Computed values

PBEsol gives palladium a direction-averaged Drude plasma frequency of 7.464 eV and a bulk resistivity × MFP, directional mean of 4.077 10⁻¹⁶ Ω m². As measured, it has a plasma energy of 5.67 eV (from infrared Drude fit, optical).

r2SCAN gives platinum a direction-averaged Drude plasma frequency of 8.635 eV and a bulk resistivity × MFP, directional mean of 3.671 10⁻¹⁶ Ω m². Measurements on it find a plasma energy of 5.15 eV (Drude fit by eye to infrared optical constants).